Simulation summary

scheelite-type CaMoO4 in I41/a by the Bethe-Salpeter equation (on r2SCAN's bands) -> BSE binding energy of the lowest singlet exciton 1.482 eV, energy of the lowest singlet exciton relative to the lowest triplet 263.1 meV, lowest bright exciton oscillator strength for optimally polarised light 0.7 per nm³, total oscillator strength of the first bright excitonic transition 0.25 per nm³, energy of the first non-dark singlet exciton relative to the lowest singlet 167 meV, splitting between the lowest singlet and the lowest bright exciton 351 meV
GdNiAl in P6̄2m, hexagonal, (202̄1) facet by r2SCAN -> surface energy 1.41 J/m^2
TaV₂W₂Si₁₀ in I4/mmm, tetragonal by r2SCAN, from the Fermi surface -> ⟨ω_p⟩ 3.47 eV
orthorhombic ZnSb, (0 0 1) facet by r2SCAN -> surface energy 0.37 J/m^2
SrInBi₂ in P4/mmm, tetragonal by r2SCAN -> total magnetic moment per atom 0.00 Bohr magnetons per atom
Ca2Sc2Sn2O in I4/mmm by HSE06 (remark: without scattering by electrons; metallic, and in good metals electrons carry most of the heat; the lattice part leaves out scattering by electrons, so may be too high) -> 300 K lattice thermal conductivity (LTC) along a from the Peierls–Boltzmann equation using HSE06 6.82 W m-1 K-1, b-axis lattice thermal conductivity at 300 K (HSE06, phonon BTE) 6.82 W m-1 K-1, lattice part of the thermal conductivity parallel to c at 300 K (Boltzmann transport theory, HSE06 hybrid DFT) 1.97 W m-1 K-1, mean phonon thermal conductivity κ_ph at 300 K for isotopically pure material (Boltzmann transport, HSE06) 5.31 W m-1 K-1, largest eigenvalue of the HSE06 κ_l tensor at 300 K 6.82 W m-1 K-1
W in Im-3m by r2SCAN -> volume 16.0 Å3/atom; vs experiment: volume = 15.85 Å³/atom (diffraction)
BiPtSbO6 in P-31c by r2SCAN+rVV10 -> density 8.68 g cm⁻³, energy relative to the most stable decomposition products 22 meV atom⁻¹, E_coh 4.44 eV atom⁻¹